- PbSiAs$_2$ (space group R3m, rhombohedral): PBE+D3(BJ) energy of formation 0.2 eV/atom
- SrAuSi$_3$ (space group I4mm, tetragonal), +2.25% (001) biaxial strain: revPBE+D3(BJ) (remark: doubtful) energy relative to the unstrained cell 8.502 meV/atom
- Ruddlesden–Popper Sr$_4$V$_3$O$_{10}$, +1% (001) biaxial strain: GGA-PBE density of states within about 0.4 eV of the Fermi level 0.352 states/eV per atom, spin polarisation near the Fermi level 22.77 %, largest spin moment on one atom 0.417 μB, energy relative to the unstrained cell 2.581 meV/atom, mean in-plane stress, positive in tension 2.617 GPa
- titanium dioxide (TiO$_2$) (space group Fd-3m, cubic), -1.2% (001) biaxial strain: GGA-PBEsol mean electron mass 0.92 m_e; vs experiment: unstrained TiO2 (anatase, I41/amd): electron mass = 1 m_e (approximate)
- BePdF6 (space group R-3), -1.2% biaxial strain in the (0001) plane: SevenNet-l3i5 (machine-learned potential) volume 10 Å³/atom
- AgCrZrTe$_4$ (space group P2/m, monoclinic): HSEsol calculated band gap 0.0 eV
- Au$_2$Cu$_3$NiSn$_2$ (space group Pm, monoclinic): MACE-MPA-0 (machine-learned potential) lowest optical phonon at the zone centre (negative if imaginary) 36.52 cm⁻¹
- cubic strontium stannate (space group Pm-3m, cubic): rigid-ion Morse (force field) volume 13 Å³/atom; vs experiment: SrSnO3 (Pnma): volume = 13.07 Å³/atom (diffraction)
- B1 hafnium carbide: GGA-PBEsol volume 12 Å³/atom
- Au5CuSn6 (space group P-3m1): GGA-PBEsol volume 22 Å³/atom
- Zr$_2$Si$_3$C$_5$ (space group R3m, rhombohedral): GGA-PBE volume 13 Å³/atom
- VW2N3 (space group R32), R32 order with 58% unlike pairs: r²SCAN (remark: doubtful: it includes the strain energy of another functional's geometry) energy relative to the R32 order with 67% unlike pairs 7.666 meV/atom
- La2CrO4 (space group I4/mmm): PET-OMat-S (machine-learned potential) (remark: without LO-TO splitting) top optical phonon 696 cm-1
- La2CoAlO6 (space group P4/mmm): MACE-MPA-0 (machine-learned potential) volume 11 Å³/atom
- LuTiAl$_2$O$_6$ (space group P4/mmm, tetragonal): MACE-MPA-0 (machine-learned potential) volume 10 Å³/atom
- SnPbZr$_2$O$_6$ (space group Pmm2, orthorhombic): GGA-PBE calculated band gap 1.7 eV
- VWO$_5$ (space group I4mm, tetragonal): PET-OMAD-S (machine-learned potential) volume 16 Å³/atom
- Na$_3$AsSe$_3$ (space group R3c, rhombohedral): GGA-PBEsol volume 24 Å³/atom
- YNbCoAu (space group Amm2, orthorhombic), at 6 GPa: LDA (VWN) (remark: doubtful: the average over energy may be far from the value at the Fermi level itself, and can even change the other way) density of states within about 0.2 eV of the Fermi level 0.537 states/eV per atom
- SrZn2P2 (space group P-3m1), +4.5% shear strain between [11-20] and [0001]: GGA-PBEsol mean distance to the nearest neighbour 2.535 Å, shortest distance from P to its first shell of neighbours 2.419 Å, longest distance from P to its first shell of neighbours 2.502 Å
- Na$_2$ZnBr$_4$ (space group Pnma, orthorhombic): r²SCAN longest distance from Na to its first shell of neighbours 3.008 Å
- Ti$_4$C$_3$N (space group R-3m, rhombohedral), +1.5% (0001) biaxial strain: MACE-MPA-0 (machine-learned potential) energy relative to the unstrained cell 7.994 meV/atom, mean in-plane stress, positive in tension 8.332 GPa
- chromium nitride (CrN) (space group I4/mmm, tetragonal), -2.4% (001) biaxial strain: LDA (remark: doubtful: the average over energy may be far from the value at the Fermi level itself, and can even change the other way) density of states within about 0.4 eV of the Fermi level 0.833 states/eV per atom
- Cs$_2$YTa$_2$O$_8$ (space group P4/mmm, tetragonal): GGA-PBEsol (remark: doubtful: it includes the strain energy of another functional's geometry) energy of formation -2.5 eV/atom
- In$_2$GaAlS$_5$O (space group Cm, monoclinic), -3.6% [010] uniaxial strain: HSE06@PBE calculated band gap 1.2 eV
- Ga2BP3 (space group Imm2): r²SCAN energy of formation -0.4 eV/atom
- HfSiN2O (space group Cm), on the lattice of GeSiN2O: PBE0 calculated smallest direct gap 5.631 eV
- Ti$_2$InC MAX phase, +1.5% (11-20) biaxial strain: GGA-PBEsol strain normal to the (11-20) plane -0.609 %
- ordered Hf$_{0.5}$Ti$_{0.5}$O$_2$ (space group Pmn2$_1$, orthorhombic), under +1.12% shear between [001] and [010]: GGA-PBE mean distance to the nearest neighbour 1.898 Å, shortest distance from O to its first shell of neighbours 1.800 Å, longest distance from O to its first shell of neighbours 2.092 Å
- Ti (space group Im-3m): optB86b-vdW (remark: doubtful: the cell is unstable against strain in DFT) elastic constant C11 99.75 GPa, elastic constant C12 118.5 GPa, elastic constant C44 38.29 GPa
- HfSi$_3$C$_4$ (space group P3m1, trigonal): MACE-MPA-0 (machine-learned potential) volume 12 Å³/atom
- Sr$_6$Ru$_2$ZnO$_{12}$ (space group C2/m, monoclinic), at 6 GPa: GGA-PBE volume 13 Å³/atom